DFT results

Task: estimate the BEEF-vdW result for Mg$_{3}$RuPd$_{2}$InGa$_{2}$ (space group Amm2).
Answer: density of states within about 0.2 eV of the Fermi level 0.373 states/eV per atom

Q: What does PET-OMat-S+D3(BJ) (machine-learned potential) give for In$_{3}$AlN$_{3}$As (space group Pm) (+2.4% biaxial strain in the (100) plane)?
A: The energy relative to the unstrained cell is 11.89 meV/atom and the mean in-plane stress, positive in tension is 4.603 GPa.

Q: What does PBEsol+SOC give for TaNb$_{3}$As$_{2}$P$_{2}$ (space group Cm) (remark: doubtful: it includes the strain energy of another functional's geometry)?
A: The energy of formation is -0.89 eV per atom.

Q: What does SCAN+rVV10 give for ordered Mg$_{0.5}$Hg$_{0.5}$S (space group C2/c)?
A: The volume is 21.8 Å³ per atom.

Task: estimate the PET-MAD-S 1.6 (machine-learned potential) result for ordered TaW$_{0.8}$Mo$_{0.2}$ (space group P4/mmm) (-1.5% uniaxial strain along [110]).
Answer: energy relative to the unstrained cell 2.205 meV/atom and uniaxial stress, positive in tension -2.677 GPa

Q: What does HSE06+D3(BJ) give for HgBrI (space group Cmc2$_{1}$) (at 4 GPa)?
A: The calculated smallest direct gap is 2.007 eV.
In experiments on HgBrI (alloy, Cmc21) at ambient pressure, the band gap is 2.7 eV (approximate absorption edge from UV-vis diffuse reflectance).

Task: estimate the SevenNet-l3i5 (machine-learned potential) result for HfZrSi4C6 (space group Cm) (-1% biaxial strain in the (001) plane).
Answer: energy relative to the unstrained cell 2.607 meV/atom and mean in-plane stress, positive in tension -3.498 GPa

Q: What does PBEsol give for NaInSe2 (space group I-42d)?
A: The hole mass (harmonic mean over directions) is 0.470 m_e.

Task: estimate the PBEsol result for RuFe$_{3}$Ga$_{4}$ (space group P4/mmm).
Answer: energy of formation -0.17 eV per atom

Task: estimate the DD-RSH-CAM result for SbSe2 (space group C2/m) (+2% biaxial strain in the (001) plane, other dimensions held).
Answer: calculated band gap 1.13 eV

Q: What does HSE06@PBE give for In$_{2}$TaNbO$_{8}$ (space group P2)?
A: The calculated smallest direct gap is 5.480 eV.

Task: estimate the PBEsol result for In$_{4}$NPSb$_{2}$ (space group R3m) (-1.5% biaxial strain in the (0001) plane).
Answer: volume 26.5 Å³ per atom

Task: estimate the evGW@r²SCAN result for SiH$_{4}$ (space group C2/c) (at 2 GPa).
Answer: calculated smallest direct gap 9.684 eV

Q: What does PET-OMat-S+D3(BJ) (machine-learned potential) give for Hf$_{3}$PtS$_{2}$Se$_{6}$ (space group P2/m)?
A: The energy of formation is -1.09 eV per atom.

Task: estimate the r2SCAN result for InGaPSb (space group P222$_{1}$).
Answer: shear modulus (Hill average) 33.10 GPa, Young's modulus (Hill average) 83.67 GPa, Poisson's ratio (Hill average) 0.264, Vickers hardness (empirical estimate) 4.999 GPa, longitudinal speed of sound in a polycrystal 4.474 km/s and transverse speed of sound in a polycrystal 2.535 km/s

Q: What does HSE06 give for MoO$_{3}$-II?
A: The calculated band gap is 3.19 eV.
Experimentally, MoO3 (α, orthorhombic) has a band gap of 3.0 eV (bulk, approximate value).